First-principles data

Formula; Space group; System; Functional; Result; experiment
Tl3Bi3Te5Se; Cm; -; BLYP; computed smallest direct gap 0.579 eV; -
Cd3PbS2Te2; Pm; on the lattice of Cd3HgS2Te2; HSE06; computed smallest direct gap 1.589 eV; -
Mg2BiPO6; Cmcm; -; HSE06; "density 5.182 g/cm³; mean distance to the nearest neighbour 1.784 Å; lattice constant a 7.801 Å; lattice constant b 11.98 Å; lattice constant c 5.274 Å; mean distance from the Mg site to its 7 nearest neighbours 2.360 Å"; -
AgGaS2; R-3m; -; HISS+SOC; computed smallest direct gap 1.237 eV; AgGaS2 (I-42d): band gap 2.6 eV
GaAlNSb; P2/m; -; r2SCAN; "density 4.456 g/cm³; mean distance to the nearest neighbour 2.021 Å; lattice constant a 6.443 Å; lattice constant b 3.159 Å; lattice constant c 8.618 Å; β of the conventional cell 99.04 °"; -
YIn3N4; Pm-3m; -; MS2; density of states within about 0.2 eV of the Fermi level 0.085 states/eV per atom; -
Pb3MgS4; P4/mmm; -; r2SCAN; hole mass (harmonic mean over directions) 0.150 m_e; -
Zn8SeTe7; Pmm2; -; r2SCAN; "hole mass (harmonic mean over directions) 0.231 m_e; median energy of the optical transitions 4.948 eV"; -
SnSSe; Pmc21; -; HSE06+D3; computed band gap 1.46 eV; SnSSe (alloy, P-3m1): band gap 1.59 eV (nanostructure, diffuse reflectance)
BaCa2Pb; Cmcm; -; PBEsol; lowest optical phonon at the zone centre (negative if imaginary) 47.35 cm⁻¹; -
Sr2Fe4GeP3; Amm2; +1.5% shear strain between [100] and [010]; PET-OMat-S (machine-learned potential); "energy relative to the unstrained cell 0.853 meV/atom; shear stress 1.118 GPa"; -
ScPtAuCu; Pmmm; +2.25% biaxial strain in the (001) plane; MS1; volume 15.9 Å³ per atom; -